Calculated properties

[DFT (PBEsol)] Ba₃ZrTi₂O₉ (space group #123), -0.5% (001) biaxial strain: strain energy Es = 0.875 meV/atom, mean biaxial stress (tension positive) = -1.820 GPa
[GFN1-xTB (tight binding)] Al₃Ga₄As₇ (space group #160): shear modulus (VRH average) = 28.73 GPa, VRH Young's modulus = 74.34 GPa
[revPBE+D3(BJ)] BiTeCl (space group #186), +2% (0001) biaxial strain (remark: without LO-TO splitting): highest Γ-point phonon frequency = 198 1/cm
[r2SCAN meta-GGA] Ag3GaO3 (space group R32) (remark: doubtful: the average over energy may be far from the value at the Fermi level itself, and can even change the other way): N(E) within ~0.2 eV of EF = 0.484 states/eV per atom
[PBE+U] Sr₃MnRhO₆ (space group #15): magnetization M = 0.00 μB per atom
[DFT (PBE)] Ti₃VSi₂Ge₂ (space group #47), external pressure of 12 GPa: cell length a = 3.503 Å, lattice constant b = 4.256 Å, lattice constant c = 7.434 Å, density ρ = 5.932 g/cc, avg. NN distance rNN = 2.542 Å, d_min(Ti–first shell) = 2.538 Å
[DFT (PBE)] ordered Ga₀.₅In₁.₅O₃ (space group #148): theoretical minimum direct band gap = 1.241 eV
[DFT (PBEsol)] Hf2ZrS6, sheet, -1% biaxial strain in its plane: hole effective mass mh* harmonically averaged over directions = 0.235 m_0, strain energy Es = 2.514 meV/atom, mean in-plane stress (σxx + σyy)/2 (negative in compression) = -1.020 N/m
[DFT (PBE)] L12 ZrIr₃ (space group #221), +0.5% (001) biaxial strain: V/N = 15.8 Å3/atom; vs measured: unstrained ZrIr3 (Pm-3m): volume 15.29 Å³/atom (diffraction)
[DFT (PBEsol)] MoPt2-type WPt₂: N(E) within ~0.2 eV of EF = 0.548 states/eV per atom, Fermi velocity averaged over the Fermi surface = 5.708 10⁵ m/s
[r2SCAN meta-GGA] ordered Sc₀.₂₅Ga₀.₂₅Al₀.₅N (space group #6): density ρ = 4.019 g/cc, avg. NN distance rNN = 1.916 Å, cell length a = 5.151 Å, lattice constant b = 3.220 Å, lattice constant c = 5.597 Å, conventional-cell β = 90.18 deg
[DFT (PBE)] ordered PtPdGe₀.₅Si₁.₅ (space group #6): V/N = 15.7 Å3/atom
[PET-OMat-S (machine-learned potential)] LiPSe₂ (space group #12): shear modulus (VRH average) = 12.81 GPa, VRH Young's modulus = 31.15 GPa, total energy with respect to the Cc structure = 19.30 meV/atom, VRH Poisson's ratio = 0.216, longitudinal wave speed cL in a polycrystal = 3.064 km s⁻¹, polycrystalline shear wave velocity = 1.845 km s⁻¹
[DFT-LDA] ordered SnSSe₀.₅Te₀.₅ (space group #156): V/N = 24.5 Å3/atom
[PET-OMAD-S (machine-learned potential)] ordered Ge₁.₅Si₀.₅C (space group #194) (remark: without LO-TO splitting): highest Γ-point phonon frequency = 364 1/cm
[DFT-LDA] TaWMo₃Cu (space group #160): V/N = 15.1 Å3/atom
[MACE-MPA-0+D3(BJ) (machine-learned potential)] Sn₂CO₂, sheet, isotropic in-plane strain of +3%: strain energy Es = 11.73 meV/atom, mean in-plane stress (σxx + σyy)/2 (negative in compression) = 2.521 N/m
[WC] NiCo₂S₄ (space group #227): N(E) within ~0.4 eV of EF = 0.518 states/eV per atom
[DFT (PBEsol)] WCr₂B₃ (space group #38), ε_biax = +2% in the (001) plane, all other strains zero: N(E) within ~0.4 eV of EF = 0.687 states/eV per atom, strain energy Es = 16.12 meV/atom, mean biaxial stress (tension positive) = 13.96 GPa
[DFT (PBEsol)] SnSiO₃ (space group #13): CBM effective mass = 0.35 m_0
[DFT (PBE)] ordered InP₀.₅Sb₀.₅ (space group #115): V/N = 31.2 Å3/atom
[r2SCAN meta-GGA] AgCd (space group #221) (remark: without LO-TO splitting): highest Γ-point phonon frequency = 129 1/cm
[RPBE] Mg2ZnCdO4 (space group P-4m2), +1% uniaxial strain along [110]: CBM effective mass = 0.25 m_0
[SevenNet-0 (machine-learned potential)] ZrSn₃C₄ (space group #215), ε_[001] = +1%, uniaxial: strain energy Es = 0.587 meV/atom, longitudinal stress in uniaxial tension (+) or compression (−) = 1.150 GPa
[TPSS] Cu2PdSn (space group P21/m), -1% biaxial strain in the (001) plane: N(E) within ~0.2 eV of EF = 0.360 states/eV per atom
[DFT (PBE)] GeSi2 (space group I-4m2), -2% uniaxial strain along [001]: V/N = 21.2 Å3/atom
[r2SCAN meta-GGA] ordered W₀.₂₅Mo₀.₇₅S₂, sheet, uniaxial strain of +4.5% parallel to the shortest primitive vector, no Poisson relaxation: hole effective mass mh* harmonically averaged over directions = 1.639 m_0, strain energy Es = 23.43 meV/atom, 2D uniaxial stress σ (positive in tension) = 5.523 N/m
[DFT (PBEsol)] CoPd₂Ni (space group #156): N(E) within ~0.2 eV of EF = 1.250 states/eV per atom, Fermi velocity averaged over the Fermi surface = 2.794 10⁵ m/s, electron spin polarization in an energy window around EF = -69.26 %, maximum spin magnetic moment on a single atom = 1.909 μ_B
[DFT (PBEsol)] Hf3TeSSe4 (space group Cm): average of the 6 shortest interatomic distances from the Hf site = 2.673 Å
[MACE-MPA-0 (machine-learned potential)] PbO (space group #225): V/N = 18.3 Å3/atom; vs measured: PbO (P4/nmm): volume 19.65 Å³/atom (30 K, diffraction)
[DFT (PBE)] KLi₂AuO₂ (space group #107): formation energy per atom = -1.23 eV/atom
[DFT (PBE)] Cd₂ZnTe₃ (space group #186): formation energy per atom = -0.44 eV/atom